Simulation summary

Within GW (G0W0@LDA), GaBP2 in P3m1 is found to have a calculated band gap Eg of 1.11 eV.
In the lab, LaRu2P2 (I4/mmm) shows a resistivity of 110 μΩ cm (in the basal plane, 300 K, as recorded in the Material Properties Open Database). LaRu2P2 (lanthanum ruthenium phosphide) in I4/mmm was studied in GGA-PBEsol, where its resistivity ρ at 300 K equals 36.3 micro-ohm cm.
YAlN2 (yttrium aluminum nitride) in P3m1 was studied in PET-OMat-S (machine-learned potential), where its V/N equals 14.5 A^3/atom.
In experiments on unstrained LiF (Fm-3m), the volume is 8.17 Å³/atom (diffraction). LiF (lithium fluoride) (+1.5% uniaxial strain parallel to [001]) was studied in r²SCAN, where its V/N equals 8.0 A^3/atom.
In experiments on ZnS (P63mc), the hole mass is 0.49 m_e (in the basal plane, top). wurtzite ZnS in P63mc was studied in GGA-PBE, where its orientationally averaged effective hole mass (harmonic average) equals 0.435 m_0.
In the lab, YZn (Pm-3m) shows a volume of 22.56 Å³/atom (diffraction). B2 YZn in Pm-3m was studied in rVV10, where its V/N equals 23.0 A^3/atom.
Within SevenNet-0 (machine-learned potential), intermetallic Na2Zn in I4/mcm is found to have an elastic constant C44 of 7.78 GPa, a Voigt-Reuss-Hill Poisson ratio ν_VRH of 0.324, an aggregate compressional wave velocity VP of 3.630 km/s, an isotropic aggregate VS of 1.851 km/s and a Debye temperature derived from elastic moduli of 206.2 K.
ScAlGaN3 (scandium aluminum gallium nitride) in P3m1 was studied in GGA-PBEsol, where its formation enthalpy equals -1.17 eV per atom.
Within GGA-PBEsol, bct In ((110) plane strained biaxially by +0.5%) (remark: doubtful) is found to have a strain energy per atom of 0.366 meV atom⁻¹.
InAl2P2Sb in P3m1 was studied in GGA-PBEsol, where its calculated density equals 3.983 g cm⁻³, its mean nearest-neighbor separation equals 2.471 Å, its unit-cell edge length a equals 4.073 Å, its length of lattice vector c equals 10.23 Å and its Sb-site bond length averaged over the 4 nearest neighbours equals 2.689 Å.
YGaN2 in P3m1 was studied in HSE06@PBE, where its calculated band gap Eg equals 1.99 eV.
KTaO3 in Pm-3m (-1.5% uniaxial strain along [001]) was studied in GGA-PBEsol, where its lowest ω_opt(Γ) (< 0 if imaginary) equals -26.49 cm-1.
Within GGA-PBEsol, Na2HCl in P4/mmm is found to have a compression modulus of 25 GPa.
Within GGA-PBEsol, Mg3P2 (magnesium phosphide) in P-3m1 is found to have a compression modulus of 64 GPa.
Experiment gives CaMg2Bi2 (P-3m1) a volume of 29.76 Å³/atom (diffraction). Within GGA-PBE, intermetallic CaMg2Bi2 in P-3m1 is found to have a V/N of 30.7 A^3/atom.
Within PET-OMAD-S (machine-learned potential), intermetallic ScAu2Al in Fm-3m is found to have a V/N of 17.2 A^3/atom.
Experimentally, unstrained Pt2Si (I4/mmm) has a volume of 15.49 Å³/atom (diffraction). tetragonal Pt2Si (+1.5% uniaxial strain parallel to [100]) was studied in GGA-PBE, where its V/N equals 15.9 A^3/atom.
Measurements on CdS (F-43m) find a band gap of 2.4 eV (zincblende, 300 K, direct). Within DFT-LDA, zinc-blende CdS in F-43m is found to have a calculated smallest direct gap of 0.859 eV.
As measured, Nb (Im-3m) has a shear modulus of 37.5 GPa (bcc, polycrystal, 298 K, commercial purity), a Young's modulus of 110 GPa (polycrystal, 293 K, cast niobium), a Poisson's ratio of 0.397 (bcc), a longitudinal speed of sound of 4.92 km/s (polycrystal, 293 K), a transverse speed of sound of 2100 m/s (bcc) and a Debye temperature of 276 K (bcc, calorimetric). Within GGA-PBEsol, Nb (remark: doubtful) is found to have a GH of 31.66 GPa, a Hill Young's modulus EH of 89.82 GPa, a Voigt-Reuss-Hill Poisson ratio ν_VRH of 0.418, an aggregate compressional wave velocity VP of 5.061 km/s, an isotropic aggregate VS of 1.896 km/s and a Debye temperature derived from elastic moduli of 246.7 K.
Within GGA-PBEsol, ordered SrTe0.75S0.25 in Pm-3m is found to have a mean high-frequency relative permittivity of 5.936, a directionally averaged long-wavelength refractive index of 2.436 and a birefringence Δn (ne − no) of 0.000.
As measured, Zr3Al (Pm-3m) at ambient pressure has a resistivity of 93 μΩ cm (293 K). L12 Zr3Al (external pressure of 8 GPa) was studied in GGA-PBEsol (remark: doubtful), where its resistivity ρ at 300 K equals 26.9 micro-ohm cm.
zincblende BP in F-43m ((110) plane strained biaxially by +1.5%) was studied in GGA-PBE, where its orientationally averaged effective hole mass (harmonic average) equals 0.286 m_0, its strain energy per atom equals 6.278 meV atom⁻¹ and its mean in-plane stress σ∥ (positive = tensile) equals 6.089 GPa.
Within DFT-LDA, ordered Sn0.5Si0.5O2 in I-4 (remark: doubtful) is found to have an orientationally averaged effective hole mass (harmonic average) of 4.597 m_0.
As measured, LiZnP (F-43m) has a = 5.765 Å. Within GGA-PBEsol, LiZnP in F-43m is found to have a unit-cell edge length a of 5.684 Å, a calculated density of 3.736 g cm⁻³, a mean nearest-neighbor separation of 2.461 Å, a shortest Zn nearest-neighbour distance of 2.461 Å and a longest Zn bond length in the first coordination shell of 2.461 Å.